{"compound": "rhombohedral BiScTe3", "space_group": "R3m, no. 160", "method": "DFT-r2SCAN", "crystallographic density Dx [g/cm3]": 6.33, "decomposition energy (negative if stable) [meV per atom]": 25, "cohesive energy per atom [eV/atom]": 3.45}
{"compound": "CaGa2Al2", "space_group": "I4/mmm", "method": "DFT-r2SCAN", "crystallographic density Dx [g/cm3]": 3.94, "decomposition energy (negative if stable) [meV per atom]": -35, "cohesive energy per atom [eV/atom]": 3.40, "density of states at the Fermi energy [per eV per atom]": 0.31}
{"compound": "Cs3Au2", "space_group": "Pnma", "system": "(101) surface", "method": "DFT-r2SCAN", "vacuum work function [eV]": 1.8}
{"compound": "cubic Y4As3", "space_group": "I-43d, no. 220", "system": "(211) facet", "method": "r2SCAN+D4", "surface energy σ [J/m2]": 1.2}
{"compound": "Ru2B3", "space_group": "P63/mmc", "system": "(11-22) surface", "method": "DFT-r2SCAN", "vacuum work function [eV]": 4.7}
{"compound": "CuPSe", "space_group": "Pnma", "method": "r2SCAN+rVV10", "crystallographic density Dx [g/cm3]": 5.03, "decomposition energy (negative if stable) [meV per atom]": 6, "cohesive energy per atom [eV/atom]": 3.64, "density of states at the Fermi energy [per eV per atom]": 0.19}
{"compound": "orthorhombic CrOF", "space_group": "Pmmn, no. 59", "system": "scheme: MBD-FI, parts: layers", "method": "HSE06 without dispersion (on r2SCAN+rVV10's structures)", "HSE06 exfoliation energy without dispersion correction [meV/Å²]": -3.7}
{"compound": "Zr4GeSi7", "space_group": "P-1", "method": "DFT-r2SCAN", "B0 [GPa]": 129}
{"compound": "hexagonal HfTa2", "space_group": "P63/mmc, no. 194", "method": "DFT-r2SCAN", "total magnetic moment per atom [μB per atom]": 0.0}
{"compound": "FeTi2O5", "space_group": "Cmcm", "method": "r2SCAN+U", "Debye average elastic wave velocity (vm) [km/s]": 4.47, "maximum speed of sound in any direction [km/s]": 8.68, "min. single-crystal sound speed (all directions) [km/s]": 3.50, "Zac (polycrystalline) [MRayl]": 33.6, "Cahill minimum thermal conductivity κ_min at 300 K [W/(m K)]": 1.32}
{"compound": "lepidocrocite (FeO2H)", "space_group": "Cmcm, no. 63", "method": "r2SCAN+U", "total magnetic moment per atom [μB per atom]": 0.0}
{"compound": "tetragonal Zr8Si", "space_group": "I4/mmm, no. 139", "method": "DFT-r2SCAN", "elongation of the Wulff polyhedron": 1.03, "flatness of the equilibrium crystal habit": 1, "surface area fraction of the dominant form on the equilibrium crystal shape [%]": 31, "area-weighted mean surface energy from the Wulff construction [J/m2]": 1.66, "5 nm particle formation energy [eV/atom]": 0.147, "Wadell sphericity of the Wulff polyhedron": 0.95}
{"compound": "TmNiO3", "space_group": "Pnma", "method": "DFT-r2SCAN", "remark": "4f moments left out", "largest local moment [μB]": 1.32, "saturation magnetization [T]": 0.23, "magnetic energy difference ΔE = E_other − EFM (lowest-energy other order) [meV per magnetic atom]": 12}
{"compound": "hexagonal Eu2ZnSn3", "space_group": "P63/mmc, no. 194", "system": "(10-14) facet", "method": "DFT-r2SCAN", "remark": "on (10−14), next to Eu, Sn and Zn", "DFT-r2SCAN energy of side-by-side H2 dissociation products [eV]": -0.38}
{"compound": "rutile MgF2", "experiment": "volume = 10.87 Å³/atom (diffraction)", "method": "r2SCAN+rVV10", "volume [A^3/atom]": 11}
{"compound": "TlY3O6", "space_group": "R-3", "method": "HSE06 with spin-orbit coupling where it matters, over all directions", "electron effective mass m* [mₑ]": 0.56}
{"compound": "orthorhombic CaGa2Te4", "space_group": "Cccm, no. 66", "system": "(010) facet", "method": "DFT-r2SCAN", "surface energy σ [J/m2]": 0.3}
{"compound": "orthorhombic La3B2N4", "space_group": "Immm, no. 71", "system": "neutral missing nitrogen atom", "method": "DFT-r2SCAN", "change in net spin moment caused by a single vacancy [μB]": 0.00}
{"compound": "orthorhombic Cs2TeSe2", "space_group": "Cmc21, no. 36", "method": "r2SCAN+rVV10", "theoretical minimum direct band gap [eV]": 1.15}
{"compound": "tetragonal SrCu2O2", "space_group": "I41/amd, no. 141", "method": "a fit to the RPA's screening (on r2SCAN's bands)", "screening parameter [Å⁻¹]": 1.34}
{"compound": "orthorhombic Fe2Ni", "space_group": "Cmcm, no. 63", "system": "(131) facet", "method": "DFT-r2SCAN", "surface energy σ [J/m2]": 2.2}
{"compound": "SrGeSe2", "space_group": "Pmc21", "method": "r2SCANh", "total magnetic moment per atom [μB per atom]": 0.0}
{"compound": "orthorhombic RhPt2", "space_group": "Immm, no. 71", "system": "no spin", "method": "DFT-r2SCAN", "crystallographic density Dx [g/cm3]": 18.48, "cohesive energy per atom [eV/atom]": 5.61, "density of states at the Fermi energy [per eV per atom]": 1.897}
{"compound": "4H-SnS2", "space_group": "P63mc", "experiment": "band gap = 2.22 eV (4-layer polytype, optical absorption)", "method": "HSE06+D3", "theoretical band gap [eV]": 2.0}
{"compound": "hexagonal BaSn3O4", "space_group": "P-62c, no. 190", "system": "interstitial palladium atom", "method": "r2SCAN, against HSE06's band edges", "donor depth below Ec [eV]": 1.94, "defect acceptor level above the valence band edge [eV]": 2.24, "deepest defect transition level, from the nearer of the VBM and CBM [eV]": 0.62}
{"compound": "orthorhombic CaPtZn2", "space_group": "Cmcm, no. 63", "method": "DFT-r2SCAN", "crystallographic density Dx [g/cm3]": 8.05, "decomposition energy (negative if stable) [meV per atom]": 26, "cohesive energy per atom [eV/atom]": 3.33, "density of states at the Fermi energy [per eV per atom]": 0.50}
{"compound": "orthorhombic Rb2AgAsS4", "space_group": "Fddd, no. 70", "method": "DFT-r2SCAN", "ΔEf [eV/atom]": -0.7}
{"compound": "tetragonal Fe2B", "space_group": "I4/mcm, no. 140", "experiment": "density = 7.3 g/cm³ (tetragonal)", "method": "DFT-r2SCAN", "crystallographic density Dx [g/cm3]": 7.42, "decomposition energy (negative if stable) [meV per atom]": -28, "cohesive energy per atom [eV/atom]": 5.41, "density of states at the Fermi energy [per eV per atom]": 0.51}
{"compound": "CaSn(BO3)2", "space_group": "R-3", "method": "DFT-r2SCAN", "shear modulus [GPa]": 64, "Young's modulus E [GPa]": 165}
{"compound": "hexagonal Ta2SiC", "space_group": "P63/mmc, no. 194", "system": "dilute Cr dopant", "method": "DFT-r2SCAN", "solution energy of Cr relative to its pure element [eV]": 0.37, "dissolution energy of chromium at saturation [eV]": 0.72, "change in crystal volume on incorporating a single chromium impurity [Å3]": -4.2}
{"compound": "trigonal Th2AsTe2", "space_group": "P-3m1, no. 164", "method": "r2SCAN+rVV10", "volume [A^3/atom]": 34}
{"compound": "orthorhombic YCu2", "space_group": "Imma, no. 74", "method": "r2SCAN, from the Fermi surface", "⟨ħω_p⟩ [eV]": 4.23}